Calculations on tetragonal In$_2$MgN$_4$Sn (I$\bar{4}$2m) with PBEsol yield a volume of 14.7 Å³ per atom.
With LDA, we obtain for monoclinic Hg$_2$MgS$_3$ (Cc) a volume of 23.9 Å³ per atom.
With PET-OMat-S (machine-learned potential), we obtain for trigonal LaMnO$_6$Sb (P312) a volume of 13.6 Å³ per atom.
With PBEsol, we obtain for Pd7Ni2Sn2Sb (P-3m1) (at 12 GPa) a volume of 14.3 Å³ per atom.
In experiments on unstrained C4Cl4S3 (P-1), the volume is 21.18 Å³/atom (180 K, diffraction). With rVV10, we obtain for triclinic C$_4$Cl$_4$S$_3$ (P$\bar{1}$) ((001) plane strained biaxially by +1.5%) a volume of 20.8 Å³ per atom.
With rVV10, we obtain for triclinic C$_{14}$H$_{14}$N$_4$Se$_4$ (P$\bar{1}$) a volume of 11.6 Å³ per atom.
Calculations on Ta3W13 (Amm2) (+1% uniaxial strain along [010]) with PBEsol yield a volume of 16.1 Å³ per atom.
Calculations on monoclinic As$_4$BaGa$_2$MgSr (Cm) with r2SCAN yield a volume of 25.0 Å³ per atom.